First-principles data

SrTaO3 (Pnma) was studied in r2SCAN, where its formation energy equals -3.12 eV/atom.
The (11-2) face of BaLaW2ON5 (Cm) was studied in r2SCAN, where its surface energy equals 1.19 J/m2.
Within r2SCAN, the (110) face of RaBa3O4 (Pm-3m) is found to have a surface energy of 0.55 J/m2.
TlInUS3 (Cmcm) was studied in r2SCAN+rVV10 (remark: the magnetic order is undecided), where its net magnetic moment equals 0.00 μB/atom.
Within HSE06, BAs (P-6m2) is found to have a calculated band gap of 1.08 eV. In the lab, BAs (cubic (zinc blende), F-43m) shows a band gap of 1.82 eV (single crystal, 300 K, UV-visible absorption).
Within r2SCAN, Li4MgZr3N6 (P3m1) is found to have a volume of 10.9 Å³/atom.
The (130) face of Hf3Ge (P42/n) was studied in r2SCAN, where its work function equals 3.69 eV.
Si15As16P2S15 (P1) was studied in rev-vdW-DF2, where its energy above competing phases equals 105 meV/atom.